First-principles data

ZnAl2 in P-3m1, (10-10) slab, slab thickness = 9.7 Å
functional: DFT (PBEsol)
work function Φ: 4.17 eV

Cd2HgZn3Te6 in P3m1, neutral Cu interstitial, 36-atom cell, from the pure elements
functional: DFT (PBEsol)
remark: doubtful
ΔEf: 1.69 eV

ordered Mg0.5Zn0.5O in Pmc21, (010) slab, slab thickness = 5.6 Å
functional: HSE06@PBE
calculated smallest direct gap: 3.828 eV
experiment: Mg0.5Zn0.5O (alloy, P63mc): band gap 4.5 eV (film)

gray selenium, point defect Li_{i}⁰, calculated in a cell of 27 atoms
functional: DFT (PBE)
largest displacement magnitude among host-lattice atoms: 0.340 Å

Mg3ZnO4 in P4/mmm, (110) surface, 10.6 Å film
functional: SevenNet-l3i5 (machine-learned potential)
surface energy σ: 0.77 J/m2

CdMg2ZnSe4 in P-42m
functional: DFT (PBE)
direction-averaged optical dielectric constant: 5.864
static refractive index n(0) averaged over directions: 2.421

ordered Hf0.5Ti0.5MoSi2 in C2/m, (100) slab, slab thickness = 6.3 Å
functional: DFT (r2SCAN)
surface energy σ: 2.27 J/m2

Ni3In2Sb2 in C2/m, (001) slab, slab thickness = 5.0 Å
functional: DFT (PBEsol)
density of states within about 0.2 eV of the Fermi energy: 0.633 states/eV per atom

FeCoB2 in Pmc21, (010) slab, slab thickness = 3.9 Å
functional: DFT (PBEsol)
work function Φ: 4.55 eV

ordered Ge1.5Si1.5N4 in P-6, point defect C_{N} (next to 3 Si), sublattice concentration 1/16
functional: DFT (r2SCAN)
a-axis lattice constant: 7.887 Å
unit-cell edge length c: 2.987 Å
mean dopant-site bond length (CN = 3): 1.823 Å
relative change in volume per atom: 1.525 %

orthorhombic dimolybdenum carbide, (010) slab, slab thickness = 9.0 Å
functional: DFT (PBE)
density of states within about 0.2 eV of the Fermi energy: 0.673 states/eV per atom

β-TaNO in P21/c, (001) slab, slab thickness = 7.7 Å
functional: TPSS
IP: 6.83 eV

WVO4 in Cmmm, (100) slab, slab thickness = 6.6 Å
functional: DFT (PBE)
surface energy σ: 0.73 J/m2

ordered Mg0.375Zn0.625Te in Pmm2, point defect Al_{Zn} (site 3 of 3), sublattice concentration 1/10
functional: DFT (PBEsol)
calculated widest gap in the density of states around EF: 1.353 eV
calculated E_gap (HOMO-LUMO): 0.000 eV

Rb2NaAgTi2O6 in C2
functional: DFT (PBEsol)
K0: 69 GPa

C40 tantalum digermanide
functional: DFT (PBE)
remark: doubtful: it includes the strain energy of another functional's geometry
E_form: -0.20 eV per atom